crystal & space group & system & measured & theory & remark & result \\
\hline
quartz-type aluminium arsenate & - & - & - & HSE06@PBE & - & calculated minimum direct energy gap 5.745 eV \\
Ni$_{3}$O$_{6}$S & R3 & - & - & PET-OMat-S (machine-learned potential) & - & polycrystalline shear modulus in the Voigt-Reuss-Hill approximation 81.15 GPa; VRH Young's modulus 207.8 GPa; second-order elastic constant C$_{11}$ 312.8 GPa; second-order elastic constant C$_{12}$ 127.0 GPa; second-order elastic constant C$_{13}$ 77.71 GPa; second-order elastic constant C$_{33}$ 247.9 GPa \\
MoTe$_{4}$V & P$\bar{6}$m2 & - & - & PBEsol & - & magnetic moment 0.15 μB/atom \\
8H-carborundum & P6$_{3}$mc & +1.6% axial strain in the [1$\bar{1}$00] direction & unstrained SiC (8H, P63mc): band gap = 2.86 eV (indirect, exciton gap) & HSE06@PBE & - & calculated band-gap energy 2.59 eV \\
IrNiSi$_{2}$ & Pmn2$_{1}$ & ε$_{biax}$ = +1.5% in the (001) plane & - & PBE & - & calculated band-gap energy 0.00 eV \\
B2 CoFe & Pm$\bar{3}$m & - & ordered moment = 2.9 μB (for Fe) & PBE & - & DOS within ~0.2 eV of E$_{F}$ 0.657 states/eV per atom; spin polarization near the Fermi level -55.14 %; largest on-site spin moment 2.821 μ_B \\
indium(II) telluride & I4/mcm & - & Debye temperature = 169 K (single crystal, calorimetric, T^3 term of the specific heat) & LDA & - & second-order elastic constant C$_{44}$ 18.26 GPa; Hill-averaged Poisson ratio 0.256; aggregate compressional wave velocity V$_{P}$ 2.822 km/s; isotropic aggregate V$_{S}$ 1.617 km/s; elastic Debye temperature θ$_{D}$ 172.0 K \\
N$_{8}$Si$_{5}$Ti & F$\bar{4}$3m & - & - & PBEsol & - & calculated band-gap energy 3.13 eV \\
AuPd$_{4}$Zn$_{2}$Zr & R$\bar{3}$m & under 5 GPa & - & SevenNet-l3i5 (machine-learned potential) & - & cell volume per atom 15.7 A^3/atom \\
NaLaHf2O6 & I-42m & +2% biaxial strain in the (110) plane, other dimensions held & - & r²SCAN & - & average nearest-neighbor distance 2.184 Å; min. O–1NN distance 2.068 Å; longest center-to-vertex distance in the O coordination polyhedron 2.110 Å \\
As$_{2}$Bi$_{2}$Zn$_{4}$Zr & P4/mmm & - & - & MACE-MPA-0 (machine-learned potential) & - & formation energy -0.05 eV atom⁻¹ \\
CuNi & Pm$\bar{3}$m & - & - & PBEsol & doubtful & bulk modulus B$_{0}$ 193 GPa \\
MgO$_{6}$Zn$_{5}$ & Cm & - & - & PBE & - & directionally averaged hole effective mass (harmonic mean) 0.610 m_0; polycrystalline shear modulus in the Voigt-Reuss-Hill approximation 41.72 GPa; VRH Young's modulus 112.8 GPa; Hill-averaged Poisson ratio 0.352; aggregate compressional wave velocity V$_{P}$ 6.037 km/s \\
Y2InAlN4 & P2/m & - & - & LDA & doubtful & m$_{e}$* 0.41 m_0 \\
dirubidium telluride & P6$_{3}$/mmc & - & - & LDA & - & directionally averaged hole effective mass (harmonic mean) 0.415 m_0 \\
IrSi$_{2}$Zr & Pmn2$_{1}$ & - & - & PBE & - & cell volume per atom 15.7 A^3/atom \\